DFT results

Compound & Space group & Case & Theory & Remark & Result & expt. \\
\hline
Ba₂SrTi₃O₉ & Cmmm, no. 65 & uniaxial strain ∥ [100]: +2.4% & r²SCAN & - & unit-cell edge length a 5.753 angstrom; b-axis length 16.77 angstrom; cell parameter along the c axis 3.942 angstrom; theoretical density 5.672 g/cm^3; mean nearest-neighbour (NN) spacing 2.145 angstrom; smallest first-neighbour distance of barium 2.803 angstrom & - \\
Pb₂TiSnO₆ & P4/mmm, no. 123 & - & WC & - & enthalpy of formation -1.93 eV/atom & - \\
TlPbI₃ & Pm3̄m, no. 221 & - & rSCAN & - & computed minimum direct band gap 1.583 eV & TlPbI3 (Cmcm): band gap 2.3 eV \\
Hf2Zr3N5 & C2/m & - & PBEsol & - & enthalpy of formation -1.98 eV/atom & - \\
monoclinic ZnWO₄ & - & ε_biax = +2% in the (100) plane, all other strains zero & PBE & doubtful & reciprocal of the direction-averaged inverse hole effective mass 2.391 m₀ & - \\
Li₂ZnNb₂O₇ & I4/mmm, no. 139 & - & r2SCAN+rVV10 & - & cell volume per atom 11.3 Å^3/atom & - \\
CuAl₄ & R3̄m, no. 166 & - & MACE-MPA-0 (machine-learned potential) & - & cell volume per atom 15.4 Å^3/atom & - \\
CdCl2 & R-3m & +0.75% uniaxial strain along [1-100] & LDA & without LO-TO splitting & highest optical phonon frequency at Γ 238 cm^-1 & - \\
Ti2CN & Pmm2 & - & PW91 & - & density of states within about 0.2 eV of the Fermi energy 0.742 states/eV per atom; mean Fermi velocity ⟨vF⟩ 2.301 10⁵ m/s & - \\
Li₃AgF₄ & R3̄m, no. 166 & - & PBEsol & - & computed minimum direct band gap 2.385 eV & - \\
Hg₃SeTe₂ & P3m1, no. 156 & - & PBEsol & - & theoretical density 7.917 g/cm^3; mean nearest-neighbour (NN) spacing 2.740 angstrom; unit-cell edge length a 4.526 angstrom; cell parameter along the c axis 11.07 angstrom; Hg-site bond length averaged over the 4 nearest neighbours 2.771 angstrom & - \\
ordered GeS₀.₄Se₀.₆ & C2/m, no. 12 & - & MACE-MPA-0 (machine-learned potential) & - & lowest optical phonon frequency at Γ (imaginary shown as negative) -70.78 cm^-1 & - \\
Co4Ge7Si & C2 & - & PET-OMat-S (machine-learned potential) & - & bulk modulus 130 GPa & - \\
wurtzite GaN & P6₃mc, no. 186 & (0001) biaxial strain, ε = +0.75% & r2SCAN+D3(BJ)-ATM & - & cell volume per atom 11.4 Å^3/atom & unstrained GaN (P63mc): volume 11.52 Å³/atom (diffraction) \\
Sr₂HfPbO₆ & Fm3̄m, no. 225 & - & PBE & - & polycrystalline Poisson's ratio ν (Hill average) 0.279; longitudinal sound velocity vl (polycrystalline) 5.640 km/s; polycrystalline shear wave velocity 3.124 km/s; Debye temperature from elastic constants 421.0 K & - \\
PtPdSi2 & Pmn21 & - & TPSS & doubtful: it includes the strain energy of another functional's geometry & enthalpy of formation -0.59 eV/atom & - \\
HfSnO₄ & P4̄m2, no. 115 & - & PBEsol & - & enthalpy of formation -2.60 eV/atom & - \\
SrSnTi₂Se₆ & P4/mmm, no. 123 & - & PBE & - & cell volume per atom 25.2 Å^3/atom & - \\
CO₂ & P6₂22, no. 180 & - & HSE03 & - & computed energy gap 8.24 eV & - \\
KNbO3 & Pm-3m & -2.4% uniaxial strain along [111], other dimensions held & GW (G0W0@PBE) & - & computed minimum direct band gap 3.080 eV & - \\
CdFeO₂ & P4/mmm, no. 123 & - & LAK & - & density of states within about 0.2 eV of the Fermi energy 0.272 states/eV per atom; mean Fermi velocity ⟨vF⟩ 3.864 10⁵ m/s; spin polarization around the Fermi energy -56.75 %; largest local spin magnetic moment μ_spin 3.594 μ_B & - \\
ordered Ba₀.₅Ca₀.₅SnO₃ & Pmm2, no. 25 & - & PBEsol & - & cell volume per atom 13.7 Å^3/atom & - \\
α-Zn₃P₂ & P4₂/nmc, no. 137 & uniaxial strain ∥ [100]: +0.8% & PBE & - & cell parameter along the c axis 11.37 angstrom; theoretical density 4.545 g/cm^3; mean nearest-neighbour (NN) spacing 2.369 angstrom; smallest first-neighbour distance of zinc 2.336 angstrom; first-shell Zn bond distance (max.) 2.618 angstrom; average transverse strain -0.204 % & unstrained Zn3P2 (P42/nmc): density 4.55 g/cm³ (288 to 298 K); unstrained Zn3P2 (tetragonal, P42/nmc): a = 8.1, c = 11.45 Å \\
NiAs-type AlAs & P63/mmc & - & PBE & - & cell volume per atom 18.6 Å^3/atom & AlAs (F-43m): volume 22.67 Å³/atom (diffraction) \\
Ta₃Ti₃C₄ & P3m1, no. 156 & - & MACE-MPA-0 (machine-learned potential) & - & enthalpy of formation -0.60 eV/atom & - \\
ordered InAl₀.₅Ga₀.₅O₃ & Cm, no. 8 & (100) biaxial strain, ε = -4.5% & PBEsol & - & first-shell O bond distance (max.) 1.864 angstrom; strain component in the direction normal to (100) 4.880 % & - \\
Te & C2/m, no. 12 & - & PBEsol & - & theoretical density 6.793 g/cm^3; mean nearest-neighbour (NN) spacing 3.144 angstrom; unit-cell edge length a 4.415 angstrom; b-axis length 4.502 angstrom; cell parameter along the c axis 3.144 angstrom; angle between the a and c axes of the conventional cell 93.46 degrees & Te (rhombic (as listed), metallic): density 6.25 g/cm³ \\
Li5NCl2 & R-3m & at 12 GPa & PBE & - & computed energy gap 2.00 eV & - \\
alpha-quartz SiO₂ & P3₁21, no. 152 & - & MACE-MPA-0+D3(BJ) (machine-learned potential) & - & enthalpy of formation -3.00 eV/atom & formation enthalpy -910.94 kJ/mol (alpha quartz) \\
VHf2NbO8 & Cmm2 & - & PET-OMat-S (machine-learned potential) & - & cell volume per atom 12.2 Å^3/atom & - \\
SnPt₂S₆ & P3̄1m, no. 162 & (0001) biaxial strain, ε = -2% & rev-vdW-DF2 & doubtful & effective mass of electrons 0.68 m₀ & - \\
Al6P5As & P3m1 & - & PBE & - & computed minimum direct band gap 1.936 eV & - \\